With rev-vdW-DF2, we obtain for rhombohedral BaTiO3 a calculated widest gap near the Fermi level of 2.422 eV and a calculated gap between filled and empty levels of 2.422 eV. Experiment gives BaTiO3 (P4mm) a band gap of 3.55 eV (polycrystal, optical band gap).
Calculations on Sb substituting for Zn (site 3 of 3) in Mg2HgZn3S6 in Cm (1 in 9) with evGW0@r2SCAN (remark: doubtful) yield a calculated widest gap near the Fermi level of 1.410 eV.
With HSE12, we obtain for Ga_C (site 1 of 2) in monoclinic Y2C3N6 in C2/m, monoclinic (1 in 9) a calculated widest gap near the Fermi level of 2.978 eV, a calculated gap between filled and empty levels of 1.138 eV, a net spin moment of the cell of 1 μB and a largest spin moment on one atom of 0.343 μB.
With r2SCAN, we obtain for CsBC2F8 in P21/m a calculated widest gap near the Fermi level of 7.505 eV and a calculated gap between filled and empty levels of 7.505 eV.